Computed values

Compound & Space group & System & Method & Computed energy band gap [eV] & measured \\
\hline
ZnV2O6 & Pbcn & - & HSE06 & 3.49 & ZnV2O6 (C2/m): band gap = 2.09 eV (powder, diffuse reflectance) \\
La-Hf-Mo compound LaHf$_{4}$Mo$_{2}$ & No. 12 & spin-unpolarized & r2SCAN & 0.00 & - \\